DFT results

In experiments on Tl4PbTe3 (I4/mcm), the band gap is 0.19 eV (tetragonal, single crystal, ellipsometry / UV-vis diffuse reflectance). We ran hybrid DFT (HSE06) on thallium lead telluride (Tl<sub>4</sub>PbTe<sub>3</sub>) (#140) and found that its computed band gap is 0.37 eV.